DFT results

- In₂Li₂Se₆Si (space group Cc): r2SCAN+D4 formation energy -0.90 eV/atom
- 1T-Se₂V (space group P3̄m1): revPBE+D3 isotropic shear modulus 46.4 GPa, isotropic Young's modulus 110 GPa, isotropic Poisson's ratio 0.184, elastic constant C11 156 GPa, elastic constant C12 22.0 GPa, elastic constant C13 27.8 GPa
- Ba₃Se₉Ta₂ (space group P2₁/c): B3LYP (remark: it relaxed far from the starting structure) volume 33.6 Å³/atom [expt.: volume 28.37 Å³/atom (273 K, diffraction)]
- tetragonal Mn₂Sb: revPBE+D3 magnetic moment 0.44 μB/atom [expt.: saturation moment per atom 0.627 μB (tetragonal)]
- B₃KO₉Zn₄ (space group P2/c), r²SCAN-relaxed geometry: r2SCAN0 computed least direct gap 5.83 eV
- δ-NNb: AM05 volume 10.4 Å³/atom [expt.: volume 10.47 Å³/atom (diffraction)]
- inverse spinel CuFe₂O₄ (space group Imma): PBE+D3 (remark: D3 may have made this false) volume 10.4 Å³/atom
- Cl₃In (space group C2/m): PET-MAD (a learned potential that was trained on r2SCAN), at its own relaxed structure and not DFT's formation energy -1.40 eV/atom [expt.: formation enthalpy -128.4 kcal/mol (298 K)]
- L21 GaNi₂V: revPBE formation energy -0.28 eV/atom
- AgBiCl₆Cs₂ double perovskite: optB88-vdW bulk modulus 30 GPa
- hexagonal AlO₃Y (space group P6₃/mmc): PBE0 lattice constant a 3.453 Å, lattice constant c 11.331 Å [expt.: a = 3.68, c = 10.52 Å ((1,0)-type)]
- brown phase BaCuNd₂O₅: r2SCAN+rVV10 (remark: 4f moments left out) spin moment of Cu 0.61 μB
- Ag₅CsTe₃ (space group P4₂/mnm): BEEF-vdW volume 29.8 Å³/atom [expt.: volume 27.51 Å³/atom (diffraction)]
- Cs₂Ge₃Se₈Zn (space group P2₁2₁2₁): r2SCAN+D3 volume 30.1 Å³/atom [expt.: volume 30.14 Å³/atom (293 K, diffraction)]
- L21 GaNbNi₂: r2SCANh volume 12.9 Å³/atom
- AgCl₆Cs₂In double perovskite (space group Fm3̄m): PBE+D3 volume 29.1 Å³/atom [expt.: volume 28.68 Å³/atom (213 K, diffraction)]